ZrTa2C3 (P21/m), +1% uniaxial strain along [001]
functional: PBEsol
V/N: 11.5 Å^3/atom

LaSnScTiO6 (F-43m)
functional: r2SCAN
V/N: 12.7 Å^3/atom

YAgS2O8 (Amm2)
functional: LDA
V/N: 12.0 Å^3/atom

Ba3Fe3Al2 (P63/mmc)
functional: PBE
V/N: 26.6 Å^3/atom

WMo2N3 (P63/mmc), at p = 5 GPa
functional: PBE
V/N: 9.9 Å^3/atom

AgNS2 (Imm2), at p = 2 GPa
functional: r2SCAN+D3(BJ)
V/N: 16.6 Å^3/atom

alpha-quartz beryllium fluoride
functional: MACE-MPA-0+D3(BJ) (machine-learned potential)
V/N: 11.7 Å^3/atom
observed: volume = 11.21 Å³/atom (100 K, diffraction)

La2CoNi7Zn2 (P-6m2), +2% biaxial strain in the (0001) plane
functional: PET-OMat-S (machine-learned potential)
V/N: 15.2 Å^3/atom

TiTaW (Imma)
functional: EAM (force field)
V/N: 18.1 Å^3/atom

alpha-Sr2CrO4
functional: MACE-MPA-0 (machine-learned potential)
V/N: 13.5 Å^3/atom
observed: Sr2CrO4 (Pna21): volume = 14.80 Å³/atom (diffraction)

zirconium diselenide (ZrSe2) (P-3m1)
functional: LDA
V/N: 23.6 Å^3/atom

TlNaTiF6 (F-43m)
functional: PBE
V/N: 17.2 Å^3/atom